Calculated properties

| Formula | Symmetry | Case | Theory | Remark | Result | measured |
|---|---|---|---|---|---|---|
| Sn₃Pd₄Mg₂ | C2/m | (0 0 1) surface, 9.1 Å slab | DFT-PBEsol | - | surface energy γ 0.9 J/m^2 | - |
| Y2Pd2Al | P4/mbm | - | SevenNet-0 (machine-learned potential) | - | min. optical phonon freq. at Γ (imag. as negative) 22.98 cm-1 | - |
| Ni7GeSb2P2 | I4/mmm | In substituting for Ge, 1 in 4 | hybrid DFT (HSE06) | - | N(E) within ~0.4 eV of EF 0.274 states/eV per atom | - |
| In2Al2N3P | Pm | neutral P interstitial, 32-atom cell | DFT (LDA) | - | calculated gap between the highest occupied and lowest unoccupied levels 0.000 eV | - |
| SrLa2Sn2 | P4/mbm | In substituting for Sn, 1 in 12 | DFT-PBEsol | - | ΔE_sub 0.7 eV | - |
| NbMn4In | F-43m | neutral In-on-Nb antisite, 24-atom cell, from the pure elements | DFT-PBEsol | - | formation energy 2.3 eV | - |
| AlAuCa | P31m | neutral vacancy on the Ca sublattice (VCa), 27 atoms per supercell, pure elements as reference | PET-OMat-S (machine-learned potential) | - | formation energy 2.3 eV | - |
| CuBa₂F₆ | Cmce | neutral vacancy on the Cu sublattice (VCu), supercell of 36 atoms | DFT (r2SCAN) | doubtful: the moment doesn't fit the electron count, so bands are partly filled on this k-mesh | total spin moment ms of the cell 3.251 μ_B; highest spin moment of any atom 1.075 μ_B | - |
| AlAgGeS₄ | I4̄ | neutral vacancy on the S sublattice (VS), 35 atoms per supercell, pure elements as reference | hybrid DFT (HSE06) | doubtful: it includes the strain energy of another functional's geometry | formation energy 2.3 eV | - |
| CuAl2-type NiTa₂ | - | - | DFT (r2SCAN) | - | average volume per atom 15 Å3/atom | volume 15.69 Å³/atom (diffraction) |
| Ru₆Nb₇B₈ | P6/m | substitutional Ga on the B site (GaB) (6-fold site), 1 in every 16 substituted | DFT (r2SCAN) | - | ΔE_sub 1.5 eV | - |
| γ-MnO₂ | C2/m | (0 0 1) surface, 6.0 Å slab | r2SCAN+rVV10 | not the ground state | ionisation energy 7.3 eV | - |
| Ti₅Hf₂N₇ | R3̄m | - | TM | - | N(E) within ~0.4 eV of EF 0.393 states/eV per atom | - |
| PdCu₂SiTe₄ | I4̄2m | neutral Cu-on-Si antisite defect (CuSi), supercell of 32 atoms | DFT-PBEsol | - | N(E) within ~0.4 eV of EF 0.571 states/eV per atom | - |
| Al₃In₄As₆Sb | Cm | neutral vacancy on the In sublattice (VIn) (site 1 of 4), 42 atoms per supercell, pure elements as reference | DFT (r2SCAN) | doubtful | formation energy 3.8 eV | - |
| Ag₂GeTe₃ | Imm2 | - | DFT (r2SCAN) | - | formation energy from the elements -0.1 eV/atom | - |